[DD-r2SCANH with spin-orbit coupling] Nb₃Se₅Cl₇ (space group #11), on the r2SCAN+rVV10 structure: calculated energy gap = 2.54 eV; vs measured: band gap 1.49 eV (monoclinic, 300 K)
[r2SCAN+rVV10 with independent particles and HSE06's gap] rock-salt rubidium chloride, on the r2SCAN+rVV10 structure: electronic dielectric constant = 2.38; vs measured: electronic permittivity 2.19 (NaCl structure, square of refractive index)
[HSE06] wurtzite cadmium sulfide (space group #186): heat of formation = -0.77 eV/atom; vs measured: formation enthalpy -0.84 eV/atom (α (hexagonal), 298 K)
[rev-vdW-DF2] Heusler Co₂TiSi: average volume per atom = 11.7 A^3/atom
[B3LYP] CASN (space group #9), on the r2SCAN structure: calculated Eg (direct) = 5.16 eV; vs measured: CaAlSiN3 (orthorhombic, Cmc21): band gap 4.91 eV
[AM05] CaMg₂Bi₂ (space group #164): average volume per atom = 29.7 A^3/atom; vs measured: volume 29.57 Å³/atom (173 K, diffraction)
[revPBE] manganese titanate-I: heat of formation = -2.29 eV/atom; vs measured: formation enthalpy -1350.7 kJ/mol (pyrophanite, 298 K)
[r2SCAN+rVV10] TlCuSe2 (space group I-42d): average volume per atom = 25.2 A^3/atom; vs measured: volume 24.81 Å³/atom (diffraction)
[PBE] Nb5Ge3 (space group I4/mcm): heat of formation = -0.49 eV/atom
[HSE06] BST50 (space group #225): calculated energy gap = 3.30 eV; vs measured: Ba0.5Sr0.5TiO3 (alloy, Pm-3m): optical gap 3.96 eV (film)
[RPBE] aluminate sodalite Ca₄Al₆WO₁₆ (space group #217): a = 9.544 angstrom; vs measured: a = 9.29 Å (diffraction)
[B3LYP] KTaO3 (space group Pm-3m): effective isotropic shear modulus μ = 131 GPa, E_iso = 322 GPa, isotropic Poisson ratio ν = 0.232, stiffness matrix element C11 = 436 GPa, stiffness matrix element C12 = 83.1 GPa, stiffness matrix element C13 = 83.1 GPa; vs measured: shear modulus 124 GPa, Young's modulus 316 GPa, Poisson's ratio 0.27, C11 393.6 GPa, C12 102.7 GPa (cubic perovskite, single crystal, Brillouin scattering)
[PBE0] half-Heusler HfCoSb (space group #216): a = 6.007 angstrom; vs measured: a = 6.04 Å
[revTPSS] niobium triselenide (space group #11): stiffness matrix element C33 = 85.6 GPa, stiffness matrix element C44 = 31.9 GPa, stiffness matrix element C66 = 12.9 GPa
[vdW-DF-cx] C15 TaCo₂: a = 6.652 angstrom; vs measured: a = 6.71 Å (diffraction)
[PBE] LaNi (space group Cmcm): a = 3.862 angstrom, unit-cell parameter b = 10.899 angstrom, unit-cell edge length c = 4.386 angstrom; vs measured: a = 3.907, b = 10.81, c = 4.396 Å (on the paper's own axes)
[revPBE+D3] BaGd2CuO5 (space group Pnma): static relative permittivity = 23.1; vs measured: static permittivity 16 (ceramic, microwave frequency)
[r²SCAN] 3R-LaCuO₂: NAC-corrected ω_max at Γ = 700 cm-1
[PBE] zircon-type lutetium orthovanadate (space group #141): a = 7.092 angstrom, unit-cell edge length c = 6.257 angstrom; vs measured: a = 7.024, c = 6.229 Å (single crystal, 296 K, single-crystal XRD)
[PBEsol] potassium hexaboride (space group #221): heat of formation = -0.01 eV/atom
[LDA] wolframite-type magnesium molybdate: heat of formation = -2.61 eV/atom; vs measured: MgMoO4 (C2/m): formation enthalpy -1400.1 kJ/mol (298 K)
[revTPSS] magnesium sulfide (space group #216): average volume per atom = 22.9 A^3/atom; vs measured: MgS (Fm-3m): volume 17.61 Å³/atom (diffraction)
[optB88-vdW] skutterudite cobalt triarsenide (space group #204): a = 8.280 angstrom; vs measured: a = 8.204 Å
[optB88-vdW] fluorite cadmium fluoride: average volume per atom = 13.4 A^3/atom; vs measured: volume 13.03 Å³/atom (diffraction)